Calculated properties

- MgO6Ta2 (P-31m): HSE06 hybrid DFT calculated electronic band gap 5.16 eV [measured: MgO6Ta2 (P42/mnm): optical gap = 4.28 eV (at an unstated temperature, from the absorption edge in transmission, on a single crystal)]
- As2CaSn (Fdd2), spin-restricted: r2SCAN meta-GGA calculated electronic band gap 0.85 eV
- Cd7I12 (P2/m): HSE06 hybrid DFT calculated electronic band gap 2.43 eV
- HfO10Sn4 (Cmmm): HSE06 hybrid DFT calculated electronic band gap 3.08 eV